First-principles data

Crystal; Symmetry; Case; Functional; Remark; Result; measured
SrPbH2O2ClBr; P3m1; -; LDA; -; average volume per atom 18.1 Å³/atom; -
C2Cl4N3P; Cmcm; biaxially strained by +0.5% in the (001) plane; PET-MAD-S 1.6+D3(BJ) (machine-learned potential); -; average volume per atom 19.5 Å³/atom; -
Sc2VAsO8; Amm2; constrained to the Sc2NbVO8 lattice; PBEsol; -; hole effective mass (harmonic mean over directions) 2.019 m₀; -
Ta2Cr2AlC3; P6_3/mmc; biaxially strained by +0.5% in the (0001) plane; PBEsol; -; magnetic moment per atom 0.22 μ_B/atom; -
Y4AlS3; I4/mmm; -; HSEsol; -; lowest zone-centre optic mode frequency (negative when imaginary) 103.8 cm-1; -
Sn3PbO8; Pm; -; LDA; -; median optical transition energy 6.302 eV; -
ordered Mg0.2Cd0.2Zn0.6Se; Imm2; -; PBEsol; -; theoretical band gap E_g 1.16 eV; -
Ge3SeTe2; Pmmn; uniaxially strained by +1.2% along [100]; r2SCAN; -; average volume per atom 26.0 Å³/atom; -
C20H14S2; P2_1/c; at 1 gigapascals; HSE06+D3; -; theoretical band gap E_g 1.69 eV; -
Rb2CaMgSb2; P-4m2; constrained to the Rb2CaMgBi2 lattice; HSE06; -; "average nearest-neighbour interatomic distance 3.374 Å; average Sb-site bond length (4 nearest neighbors) 3.092 Å"; -
W2ReTe4Se2; P3m1; -; r²SCAN+rVV10; doubtful; magnetic moment per atom 0.03 μ_B/atom; -
Al2NbVO8; Pmma; under biaxial strain of +2.4% in the (001) plane, other dimensions fixed; PBEsol; -; hole effective mass (harmonic mean over directions) 1.582 m₀; -
K2CuAgHf2Te6; Amm2; -; r2SCAN; -; median optical transition energy 2.939 eV; -
PbSnCdSe3; I4mm; constrained to the PbSnZnSe3 lattice; r2SCAN; -; electronic DOS in a window of about ±0.2 eV centered on the Fermi energy 0.051 states/eV per atom; -
nitronium nitrate (nitric anhydride); -; at 1 gigapascals; r²SCAN+D3(BJ); -; average volume per atom 11.0 Å³/atom; N2O5 (P63/mmc) at ambient pressure: volume 11.89 Å³/atom (diffraction)
CrCo3S4; P-43m; biaxially strained by -1% in the (001) plane; v2-sregTM; doubtful: the average over energy may be far from the value at the Fermi level itself, and can even change the other way; electronic DOS in a window of about ±0.2 eV centered on the Fermi energy 0.875 states/eV per atom; -
RuCu3Al4; Cmmm; -; PBEsol; -; electronic DOS in a window of about ±0.2 eV centered on the Fermi energy 0.338 states/eV per atom; -
InGa2Se4; P-42m; under biaxial strain of +2.4% in the (100) plane, other dimensions fixed; PBEsol; -; "electronic DOS in a window of about ±0.2 eV centered on the Fermi energy 0.332 states/eV per atom; direction-averaged in-plane stress σ_ip (positive for tension) 1.369 GPa"; -
ordered Hf0.8Zr0.2Se2; -; two-dimensional (2D) nanosheet, both in-plane lattice constants changed by +1.5%; MACE-MPA-0 (machine-learned potential); -; "strain energy 4.309 meV/atom; mean in-plane 2D stress (positive = tensile) 1.068 N/m"; -
NaB6C; Amm2; biaxially strained by +2% in the (001) plane; rSCAN; -; theoretical band gap E_g 1.65 eV; -
Mg4Pt2Ag; R-3m; under biaxial strain of -2.4% in the (0001) plane, other dimensions fixed; PBEsol; -; "electronic DOS in a window of about ±0.2 eV centered on the Fermi energy 0.356 states/eV per atom; strain energy 15.56 meV/atom; direction-averaged in-plane stress σ_ip (positive for tension) -5.878 GPa"; -
MgTe; P42/mnm; -0.5% uniaxial strain along [100]; PBEsol; -; average volume per atom 34.8 Å³/atom; unstrained MgTe (P63mc): volume 32.42 Å³/atom (diffraction)
RhNi3Cu3Al; R3m; -; LDA; -; theoretical band gap E_g 0.00 eV; -
C6ClI2N3O6; C2; -; rVV10; -; average volume per atom 18.3 Å³/atom; -